DFT results

[r²SCAN] Na₂BeGeO₄ (space group #7), spin polarization neglected: atomic volume = 11 Å³ per atom
[r²SCAN] FeCrS₃ (space group #161): atomic volume = 17 Å³ per atom
[r²SCAN] NaB₂AsO₆ (space group #1): calculated E_gap = 4.7 eV
[r²SCAN] ZrIrB (space group #51): D_calc = 12.08 g/cm³, E_coh per atom = 7.24 eV atom⁻¹, total DOS at the Fermi energy = 0.314 per eV per atom
[PBEsol, harmonic] ScCoH₆ (space group #166): minimum PBEsol ω_opt at Γ (< 0 if imaginary) = -29 cm⁻¹, PBEsol wavenumber of the highest mode at q = 0 with no LO-TO correction = 2008 cm⁻¹, lowest phonon frequency at cell-doubling q-points (PBEsol, negative if imaginary) = -202 cm⁻¹, PBEsol minimum phonon frequency ω_min (negative if imaginary, otherwise set to 0) = -202 cm⁻¹, upper edge of the PBEsol phonon spectrum = 2028 cm⁻¹
[a learned potential, which relaxed it where DFT didn't] Li₃Be₂H₄F₃ (space group #143): average atomic volume at the MLIP-relaxed geometry = 9.66 Å³ per atom, formation energy from geometry optimization with a machine learning interatomic potential alone = -1.444 eV atom⁻¹, energy above the hull after geometry optimization with a machine-learning force field alone = 220 meV atom⁻¹
[PBE] MnSn2O6 (space group P42/mnm): G = 92.2 GPa, Young's modulus = 237 GPa
[r2SCANh] ordered Ta₀.₅Nb₀.₅ON (space group #7): magnetic moment per atom = 0.0 μB per atom
[HSEsol] KAgBr₃ (space group #62): maximum on-site magnetic moment = 0.21 μ_B, J_s = 0.00 T
[r²SCAN] La₂Cu₂O₅ (space group #84): D_calc = 6.59 g/cm³, formation energy with respect to competing phases = 23 meV atom⁻¹, E_coh per atom = 5.70 eV atom⁻¹
[HSE06] ordered Rb₁.₂₅K₀.₇₅O (space group #6): calculated minimum direct energy gap = 3.46 eV
[r²SCAN] Ba7Co2O10 (space group Cmce): formation energy per atom = -2.4 eV atom⁻¹
[r2SCAN+U] Fe₃Cr₃O₈ (space group #111): atomic volume = 11 Å³ per atom
[PBE0] barite-type BaBeF₄: formation energy per atom = -3.8 eV atom⁻¹
[r²SCAN] hexagonal Laves phase TaV₂: formation energy per atom = -0.1 eV atom⁻¹
[HSEsol] RbZnSb (space group P63/mmc): calculated minimum direct energy gap = 1.19 eV, D_calc = 4.60 g/cm³, formation energy with respect to competing phases = -88 meV atom⁻¹
[r²SCAN] Li₂CuO₂ (space group #15): maximum on-site magnetic moment = 0.63 μ_B, J_s = 0.00 T, min(E_non-FM) − E_FM = -2 meV per magnetic atom; vs measured: Li2CuO2 (Immm): ordered moment = 0.92 μB (for Cu, very low temperature), saturation moment per atom = 0.198 μB (single crystal, in a saturating field, 1.45 K, pulsed-field magnetization to 60 T)
[r2SCAN+U] Fe₃ScO₆ (space group #2): magnetic moment per atom = 0.0 μB per atom
[r2SCAN+rVV10] LiBiSe₂ (space group #166): formation energy per atom = -0.8 eV atom⁻¹
[r2SCAN+rVV10] K₂CuSbSe₄ (space group #5): formation energy per atom = -0.7 eV atom⁻¹
[r2SCAN+rVV10] Ca₂AsN₃ (space group #36): D_calc = 3.65 g/cm³, formation energy with respect to competing phases = 37 meV atom⁻¹, E_coh per atom = 4.48 eV atom⁻¹
[r2SCAN+U] V₂O₅ (space group #216): formation energy per atom = -2.0 eV atom⁻¹; vs measured: V2O5 (Pmmn): formation enthalpy = -373 kcal/mol (298 K)
[r2SCAN+U] NiAl₂O₄ (space group #74): magnetic moment per atom = 0.0 μB per atom
[r²SCAN] RbCo₂H₆ (space group #227): maximum on-site magnetic moment = 0.53 μ_B, J_s = 0.15 T, absolute value of the spin polarization at E_F = 100 %, min(E_non-FM) − E_FM = 67 meV per magnetic atom